Simulation summary

Task: estimate the revTPSS result for scheelite HfGeO4.
Answer: lattice parameter a 4.879 angstrom and unit-cell edge length c 10.515 angstrom
In the lab, HfGeO4 (I41/a) shows a = 4.85, c = 10.5 Å (scheelite).

Task: estimate the r2SCAN+rVV10 result for c-BP.
Answer: lattice parameter a 4.531 angstrom
In experiments on BP (F-43m), a = 4.54 Å (zincblende, 298 K).

Task: estimate the DFT-r2SCAN result for cubic Tl2Cd2(SO4)3.
Answer: lattice parameter a 10.397 angstrom
When Tl2Cd2(SO4)3 (P213) is measured, a = 10.385 Å (langbeinite).

Q: What does r2SCAN0 give for rocksalt LaSb?
A: The lattice parameter a is 6.553 angstrom.
Measurements on it find a = 6.47 Å (rock-salt).

Q: What does AM05 give for Nb5Si3 [I4/mcm, no. 140]?
A: The lattice parameter a is 6.540 angstrom and the unit-cell edge length c is 11.792 angstrom.
When it is measured, a = 6.57, c = 11.884 Å (α, tetragonal, Cr5B3 type).

Q: What does revTPSS give for cubic RbBH4 [F-43m]?
A: The lattice parameter a is 6.975 angstrom.

Task: estimate the BEEF-vdW result for rocksalt UN.
Answer: lattice parameter a 4.908 angstrom
Measurements on it find a = 4.89 Å (rocksalt, 300 K).

Q: What does AM05 give for KLuW2O8 [C2/c, no. 15]?
A: The lattice parameter a is 10.714 angstrom, the length of lattice vector b is 10.299 angstrom, the unit-cell edge length c is 7.473 angstrom and the beta is 131.04 deg.
When it is measured, a = 10.576, b = 10.214, c = 7.487 Å (single crystal, single-crystal X-ray diffraction, on the paper's own axes).